| Crystal | Symmetry | Case | experiment | Functional | Remark | Result |
|---|---|---|---|---|---|---|
| CoCu3 | C2/m | (010) surface, 3.7 Å film | - | HISS | - | work function φ 4.28 eV |
| tetragonal yttrium dicarbide | No. 139 | - | - | WC | - | near-Fermi-level density of states (DOS, window half-width ≈ 0.4 eV) 0.257 states/eV per atom |
| CoNiCu3 | No. 8 | - | - | EAM (force field) | - | mean atomic volume 11.5 Å3/atom |
| Ga2SeS | Cm | neutral Se vacancy (site 3 of 3), 36-atom cell, from the pure elements | - | optB88-vdW | doubtful: it includes the strain energy of another functional's geometry | defect formation enthalpy ΔHf 2.19 eV |
| dihafnium sulfide (Hf2S) | No. 194 | Mo_Hf center, 1 out of 16 | - | DFT-PBEsol | - | near-Fermi-level density of states (DOS, window half-width ≈ 0.4 eV) 0.572 states/eV per atom |
| two-layer pseudowollastonite (CaSiO3) | C2/c | Ag substituting for Ca (site 2 of 2), 1 in 6 | - | TM | - | M_tot per cell 0.999 μB; largest atomic spin magnetic moment 0.488 μB |
| B2 YIn | Pm-3m | neutral Y-on-In antisite, 32-atom cell, Y-rich | - | hybrid DFT (HSE06) | doubtful: it includes the strain energy of another functional's geometry | defect formation enthalpy ΔHf 0.02 eV |
| Ba2Lu2O5 | No. 123 | Cl_O center (6-fold site), 1 out of 20 | - | DD-PBE0 | - | largest atomic spin magnetic moment 0.040 μB |
| Cr12Sn3Si | Fm-3 | - | - | r2SCAN+rVV10 | - | mean atomic volume 12.8 Å3/atom |
| bct Sn | I4/mmm | (001) surface, 11.8 Å film | - | optB86b-vdW | doubtful | near-Fermi-level density of states (DOS, window half-width ≈ 0.2 eV) 0.623 states/eV per atom |
| GaAlTe3 | No. 9 | - | - | hybrid DFT (HSE06) | - | conduction-band effective mass 0.23 m_e |
| Y6RuIn2 | No. 157 | Zr_Y center (14-fold site), 1 out of 18 | - | DFT-PBEsol | - | a-axis length 8.494 Å; c-axis lattice parameter 3.801 Å; mean distance between the dopant and its 2 nearest neighbours 2.562 Å; volume change per atom -0.739 % |
| Y5Ge6 | No. 65 | Si_Ge center (9-fold site), 1 out of 18 | - | DFT-PBEsol | - | near-Fermi-level density of states (DOS, window half-width ≈ 0.4 eV) 0.442 states/eV per atom |
| Y2Ir6Al3B | No. 187 | - | - | DFT (r2SCAN) | - | theoretical band gap 0.00 eV |
| L21 MnCo2Sn | - | - | net moment = 1.26 μB/atom (at 5 K, by SQUID magnetometry, on a polycrystal) | r2SCAN+rVV10 | - | total magnetic moment per atom 1.30 μ_B/atom |
| SrZn2P2 | P-3m1 | neutral Zn vacancy, 30-atom cell, from the pure elements | - | hybrid DFT (HSE06) | doubtful: it includes the strain energy of another functional's geometry | defect formation enthalpy ΔHf 3.27 eV |